{"formula": "c-boron nitride", "case": "biaxial ε∥ = -1.5%, (001) plane", "expt.": "unstrained BN (cubic (borazon), F-43m): density = 3.45 g/cm³ (single crystal)", "xc": "PBEsol", "density [g/cm³]": 3.594, "mean distance to the nearest neighbour [Å]": 1.550, "shortest distance from B to its first shell of neighbours [Å]": 1.550, "longest distance from B to its first shell of neighbours [Å]": 1.550, "strain normal to the (001) plane [%]": 0.684}
{"formula": "face-centered cubic iridium", "case": "biaxial ε∥ = -3%, (001) plane", "expt.": "unstrained Ir (fcc, Fm-3m): density = 22.56 g/cm³", "xc": "PBEsol", "density [g/cm³]": 23.57, "mean distance to the nearest neighbour [Å]": 2.627, "shortest distance from Ir to its first shell of neighbours [Å]": 2.627, "longest distance from Ir to its first shell of neighbours [Å]": 2.702, "strain normal to the (001) plane [%]": 2.436}
{"formula": "ZnLa", "sg": "Pm-3m", "expt.": "a = 3.76 Å (diffraction)", "xc": "PBEsol", "density [g/cm³]": 6.736, "mean distance to the nearest neighbour [Å]": 3.198, "lattice constant a [Å]": 3.693, "mean distance from the Zn site to its 8 nearest neighbours [Å]": 3.198}
{"formula": "LuAg₂", "sg": "I4/mmm", "expt.": "a = 3.628, c = 9.113 Å (MoSi2 type)", "xc": "PBEsol", "density [g/cm³]": 11.07, "mean distance to the nearest neighbour [Å]": 2.946, "lattice constant a [Å]": 3.604, "lattice constant c [Å]": 9.020, "mean distance from the Lu site to its 10 nearest neighbours [Å]": 2.974}
{"formula": "Pb2Si", "sg": "Fm-3m", "xc": "PBEsol", "density [g/cm³]": 8.641, "mean distance to the nearest neighbour [Å]": 3.023, "lattice constant a [Å]": 6.980, "mean distance from the Pb site to its 4 nearest neighbours [Å]": 3.023}
{"formula": "LiPtIn₂", "sg": "Fm-3m", "xc": "PBEsol", "density [g/cm³]": 10.39, "mean distance to the nearest neighbour [Å]": 2.820, "lattice constant a [Å]": 6.511, "mean distance from the In site to its 8 nearest neighbours [Å]": 2.820}
{"formula": "InCuS₂", "sg": "P3m1", "expt.": "InCuS2 (chalcopyrite, I-42d): density = 4.75 g/cm³", "xc": "PBEsol", "density [g/cm³]": 5.329, "mean distance to the nearest neighbour [Å]": 2.327, "lattice constant a [Å]": 3.751, "lattice constant c [Å]": 6.202, "mean distance from the In site to its 6 nearest neighbours [Å]": 2.654}
{"formula": "tetragonal LaC2", "sg": "I4/mmm", "expt.": "density = 5.29 g/cm³ (tetragonal, 298 K), a = 3.92, c = 6.55 Å (C11, CaC2 type)", "xc": "r2SCAN", "density [g/cm³]": 5.274, "mean distance to the nearest neighbour [Å]": 1.740, "lattice constant a [Å]": 3.951, "lattice constant c [Å]": 6.571, "mean distance from the La site to its 10 nearest neighbours [Å]": 2.822}
{"formula": "NaAu2Sb", "sg": "Fm-3m", "xc": "PBEsol", "density [g/cm³]": 11.32, "mean distance to the nearest neighbour [Å]": 2.950, "lattice constant a [Å]": 6.812, "mean distance from the Au site to its 8 nearest neighbours [Å]": 2.950}
{"formula": "CuRh", "sg": "P-3m1", "xc": "PBEsol", "density [g/cm³]": 10.91, "mean distance to the nearest neighbour [Å]": 2.569, "lattice constant a [Å]": 2.629, "lattice constant c [Å]": 8.461, "mean distance from the Cu site to its 12 nearest neighbours [Å]": 2.599}
{"formula": "ordered CdSe₀.₂₅S₀.₇₅", "sg": "P-43m", "xc": "PBEsol", "density [g/cm³]": 5.060, "mean distance to the nearest neighbour [Å]": 2.544, "lattice constant a [Å]": 5.897, "mean distance from S to its 4 nearest neighbours [Å]": 2.533, "mean distance from Se to its 4 nearest neighbours [Å]": 2.615}
{"formula": "rock-salt NaBr", "sg": "Fm-3m", "case": "+2% uniaxial strain along [001]", "expt.": "unstrained NaBr (cubic, Fm-3m): density = 3.2 g/cm³ (298 K)", "xc": "r2SCAN", "density [g/cm³]": 3.233, "mean distance to the nearest neighbour [Å]": 2.955, "shortest distance from Na to its first shell of neighbours [Å]": 2.955, "longest distance from Na to its first shell of neighbours [Å]": 3.025, "mean transverse strain [%]": -0.361}
{"formula": "Pt₂Ga₃", "sg": "P-3m1", "expt.": "a = 4.23, c = 5.18 Å (Ni2Al3 type, X-ray diffraction)", "xc": "PBEsol", "density [g/cm³]": 12.23, "mean distance to the nearest neighbour [Å]": 2.523, "lattice constant a [Å]": 4.243, "lattice constant c [Å]": 5.218, "mean distance from the Ga site to its first shell of neighbours [Å]": 2.771}
{"formula": "K₄ZnAs₂", "sg": "R-3m", "expt.": "a = 5.753, c = 26.866 Å (293 K, diffraction)", "xc": "PBEsol", "density [g/cm³]": 2.473, "mean distance to the nearest neighbour [Å]": 2.896, "lattice constant a [Å]": 5.688, "lattice constant c [Å]": 26.72, "mean distance from As to its nearest neighbour [Å]": 2.291}
{"formula": "InAuPdCu", "sg": "P3m1", "xc": "PBEsol", "density [g/cm³]": 10.81, "mean distance to the nearest neighbour [Å]": 2.612, "lattice constant a [Å]": 3.945, "lattice constant c [Å]": 5.489, "mean distance from the Cu site to its 6 nearest neighbours [Å]": 2.628}
{"formula": "Ag₂Cd", "sg": "R-3m", "xc": "PBEsol", "density [g/cm³]": 10.30, "mean distance to the nearest neighbour [Å]": 2.886, "lattice constant a [Å]": 2.933, "lattice constant c [Å]": 21.29, "mean distance from the Cd site to its 12 nearest neighbours [Å]": 2.933}